DFT-PBEsol gives LaAlO3 [P3m1] a volume of 13 Å3/atom. Experiment gives LaAlO3 (Pm-3m) a volume of 11.11 Å³/atom (diffraction). rigid-ion Morse (force field) predicts that GeTiO4 [P-3m1] has a volume of 22 Å3/atom. non-SCC DFTB (tight binding) gives Si5C3 [P-43m] (+1.5% equibiaxial strain in (001)) (remark: without LO-TO splitting) a highest-frequency Γ mode without LO–TO splitting of 730 cm⁻¹. DFT-r2SCAN gives TiTa2Nb2Ru5 [P4/mmm] (at 5 GPa) a volume of 15 Å3/atom.